{"compound": "wurtzite magnesium selenide", "space_group": "P6₃mc", "method": "GW (G₀W₀@LDA)", "computed direct band gap [eV]": 3.809, "experimental value": "MgSe (zinc blende, F-43m): band gap = 4.05 eV (300 K)"}
{"compound": "tetragonal GaAl₂AsSb₂", "space_group": "I4̄m2", "method": "DFT-PBEsol", "computed direct band gap [eV]": 0.362}
{"compound": "Li2O", "space_group": "Fm-3m", "method": "DFT (LDA)", "computed direct band gap [eV]": 5.507}
{"compound": "trigonal ordered Mg₀.₅Zn₀.₅O", "space_group": "P3m1", "method": "GW (G₀W₀@PBE)", "computed direct band gap [eV]": 3.570, "experimental value": "Mg0.5Zn0.5O (alloy, P63mc): band gap = 4.5 eV (film)"}
{"compound": "wurtzite GaN", "space_group": "P63mc", "method": "revPBE+D3(BJ)", "computed direct band gap [eV]": 1.974, "experimental value": "band gap = 3.5 eV (bulk)"}
{"compound": "cubic boron nitride (BN)", "space_group": "F4̄3m", "method": "PBE0", "computed direct band gap [eV]": 11.31, "experimental value": "BN (hexagonal layered, P63/mmc): smallest direct gap = 6.36 eV (film, 300 K, photocurrent excitation spectroscopy)"}
{"compound": "PbZnS2", "space_group": "P-4m2", "system": "on the lattice of CdZnS2", "method": "DFT-HSE06", "computed direct band gap [eV]": 2.215}
{"compound": "B3 aluminum phosphide", "system": "under 2 GPa pressure", "method": "WC", "computed direct band gap [eV]": 3.330, "experimental value": "AlP (zincblende, F-43m) at ambient pressure: smallest direct gap = 3.62 eV (300 K, excitonic gap, photoluminescence)"}
{"compound": "cubic zinc oxide (ZnO)", "space_group": "F4̄3m", "system": "under 8 GPa pressure", "method": "DFT-PBEsol", "computed direct band gap [eV]": 0.645, "experimental value": "ZnO (zinc blende, F-43m) at ambient pressure: band gap = 3.27 eV"}
{"compound": "rock-salt SrSe", "space_group": "Fm-3m", "system": "-1.2% biaxial strain in the (001) plane", "method": "DFT-PBE", "computed direct band gap [eV]": 2.667, "experimental value": "unstrained SrSe (NaCl type, Fm-3m): smallest direct gap = 4.47 eV (single crystal, 2 K, direct gap at X point)"}
{"compound": "zinc-blende ZnTe", "system": "under 1.5 GPa pressure", "method": "DFT (LDA)", "computed direct band gap [eV]": 1.471, "experimental value": "ZnTe (F-43m) at ambient pressure: band gap = 2.26 eV (bulk)"}
{"compound": "cubic aluminum arsenide", "system": "uniaxial [001] strain of +4.5%, laterally clamped", "method": "PBE0", "computed direct band gap [eV]": 3.054, "experimental value": "unstrained AlAs (zincblende, F-43m): smallest direct gap = 3.1 eV (low temperature)"}
{"compound": "trigonal ordered Ga₀.₅Al₀.₅P₀.₇₅As₀.₂₅", "space_group": "P3m1", "system": "fixed In₂Al₂P₃As cell", "method": "LAK", "computed direct band gap [eV]": 1.796}
{"compound": "B3 beryllium sulfide", "method": "DFT-PBEsol", "computed direct band gap [eV]": 5.538}
{"compound": "tetragonal BaCu₂Se₂ (barium copper selenide)", "space_group": "I4/mmm", "system": "(001) in-plane biaxial strain of -1.5%", "method": "HSEsol", "computed direct band gap [eV]": 1.268, "experimental value": "unstrained BaCu2Se2 (Pnma): band gap = 1.8 eV (powder, 295 K, diffuse reflectance)"}
{"compound": "cubic sodium oxide (Na₂O)", "space_group": "Fm3̄m", "method": "rev-vdW-DF2", "computed direct band gap [eV]": 1.930}
{"compound": "zinc-blende InP", "space_group": "F-43m", "system": "-0.5% biaxial strain in the (001) plane", "method": "PBE0@PBE", "computed direct band gap [eV]": 1.988, "experimental value": "unstrained InP (F-43m): band gap = 1.35 eV (300 K)"}
{"compound": "rhombohedral CdCSe₃", "space_group": "R3̄c", "method": "DFT-r2SCAN", "computed direct band gap [eV]": 1.018}
{"compound": "antifluorite potassium selenide", "method": "DFT-HSE06", "computed direct band gap [eV]": 3.266}
{"compound": "rhombohedral NaNCO", "space_group": "R3m", "system": "(0001)-plane biaxial strain: +2%, cell clamped out of plane", "method": "HSE06@PBE", "computed direct band gap [eV]": 6.076}
{"compound": "beta-H₂CdO₂", "system": "(0001) in-plane biaxial strain of +2%", "method": "HSE06@PBE", "computed direct band gap [eV]": 3.613}
{"compound": "zinc-blende aluminum antimonide", "system": "uniaxial strain ∥ [111]: +2.25%", "method": "GW (G₀W₀@LDA)", "computed direct band gap [eV]": 1.848, "experimental value": "unstrained AlSb (zincblende, F-43m): smallest direct gap = 2.3 eV (295 K, critical point E0, electroreflectance)"}
{"compound": "c-silicon", "method": "WC", "computed direct band gap [eV]": 2.537, "experimental value": "smallest direct gap = 3.48 eV"}
{"compound": "rhombohedral ordered Ga₀.₅Al₀.₅N", "space_group": "R3m", "system": "under 4.5 GPa pressure", "method": "GLLB-SC", "computed direct band gap [eV]": 4.575}
{"compound": "hexagonal lithium phosphide", "system": "(112̄0) in-plane biaxial strain of -1%", "method": "GW (G₀W₀@PBE)", "computed direct band gap [eV]": 2.927}
{"compound": "tetragonal Ba₂ZnN₂ (barium zinc nitride)", "space_group": "I4/mmm", "method": "DFT-PBEsol", "computed direct band gap [eV]": 0.427}
{"compound": "tetragonal ordered Si₀.₅Ge₀.₂₅Sn₀.₂₅", "space_group": "P4̄m2", "system": "(001) in-plane biaxial strain of -0.5%", "method": "DFT (LDA)", "remark": "doubtful: the gap is so narrow that the bands may be crossed or inverted", "computed direct band gap [eV]": 0.191}
{"compound": "tetragonal platinum(II) sulfide (PtS)", "space_group": "P4₂/mmc", "system": "uniaxial strain ∥ [001]: -1.5%", "method": "DFT-HSE06", "computed direct band gap [eV]": 1.905, "experimental value": "unstrained PtS (P42/mmc): band gap = 0.64 eV (thermal gap)"}
{"compound": "ZrO2", "space_group": "P42/nmc", "system": "+1% biaxial strain in the (001) plane", "method": "HSE06@PBE", "computed direct band gap [eV]": 5.995, "experimental value": "ZrO2 (tetragonal, P42/nmc): smallest direct gap = 5.87 eV (film, nanostructure, 5 nm layers in Al2O3 nanolaminate, Al2O3 absorption subtracted, optical transmission and reflection)"}
{"compound": "cubic magnesium oxide (MgO)", "space_group": "Fm3̄m", "system": "under 3 GPa pressure", "method": "GW (G₀W₀@PBEsol)", "computed direct band gap [eV]": 7.405, "experimental value": "MgO (Fm-3m) at ambient pressure: band gap = 7.8 eV"}
{"compound": "rhombohedral NaInSe₂ (sodium indium selenide)", "space_group": "R3̄m", "method": "DFT-HSE06", "computed direct band gap [eV]": 2.177}
{"compound": "tetragonal LiBSiO₄", "space_group": "I4̄", "method": "GLLB-SC", "computed direct band gap [eV]": 11.01}